Computed values

famatinite-type Ga0.75Al0.25As was studied in optB86b-vdW, where its theoretical E_gap equals 0.77 eV. In experiments on Ga0.75Al0.25As (alloy, F-43m), the band gap is 1.81 eV (film, 300 K, direct, reflectivity). Within HSE06@PBE, theta-Al2O3 is found to have a theoretical E_gap of 6.50 eV. Experiment gives Al2O3 (C2/m) a band gap of 7.4 eV (θ). NaNbO2 in P63/mmc was studied in PBE, where its theoretical E_gap equals 1.41 eV. B1 LiCl (+0.8% (110) biaxial strain) was studied in rSCAN, where its theoretical E_gap equals 7.12 eV. When unstrained LiCl (Fm-3m) is measured, the band gap is 9.4 eV. Ti3P2S3 in P-62m (-1.5% biaxial strain in the (0001) plane) was studied in r2SCAN, where its theoretical E_gap equals 0.00 eV. A two-dimensional crystal of ZnTeO4 was studied in PBE, where its theoretical E_gap equals 2.08 eV. Within AM05, TaRhCo2 in P4/mmm (+1.5% biaxial strain in the (100) plane, other dimensions held) is found to have a theoretical E_gap of 0.00 eV. Within LDA, orthorhombic Ru3WO8 in Pmmm (+1% biaxial (001) strain at constant perpendicular cell length) is found to have a theoretical E_gap of 0.00 eV. cubic SnTiSrBaO6 in F-43m (-4.5% biaxial (001) strain at constant perpendicular cell length) was studied in HSE06+D3(BJ)-ATM, where its theoretical E_gap equals 5.37 eV. hexagonal ordered W0.5Mo0.5S2 in P-6m2 (1 GPa) was studied in GW (G0W0 from PBE), where its theoretical E_gap equals 1.12 eV. When W0.5Mo0.5S2 (alloy, P63/mmc) at ambient pressure is measured, the band gap is 1.4 eV (photoluminescence at ambient conditions). Within PBE0, cubic ZrBaO3 in Pm-3m (+0.75% (001) biaxial strain) is found to have a theoretical E_gap of 5.35 eV. Experimentally, unstrained ZrBaO3 (cubic perovskite, Pm-3m) has a band gap of 5.3 eV. Within PBEsol, trigonal ordered In0.5Ga1.5SbN3 in P31m is found to have a theoretical E_gap of 0.00 eV. Within PBE0, tetragonal CdF2 in P4_2/mnm is found to have a theoretical E_gap of 5.68 eV. In the lab, CdF2 (Fm-3m) shows a band gap of 7.8 eV (an indirect gap, at an unstated temperature). Within PBE, orthorhombic CuK2Sb in Cmcm is found to have a theoretical E_gap of 1.12 eV. Within HSE06@PBE, tetragonal GaTlTe2 in I4/mcm (in the TlInTe2 lattice) is found to have a theoretical E_gap of 1.04 eV. In the lab, unstrained GaTlTe2 (I4/mcm) shows a band gap of 1.2 eV (indirect). zincblende GaN was studied in GW (G0W0 from PBE), where its theoretical E_gap equals 2.42 eV. In the lab, it shows a band gap of 3.3 eV (cubic).